DFT results

| formula | case | measured | functional | volume [Å³ per atom] |
|---|---|---|---|---|
| blue gold (In2Au) | (110) in-plane biaxial strain of -1.5% | unstrained In2Au (Fm-3m): volume 22.91 Å³/atom (diffraction) | TM | 22.8 |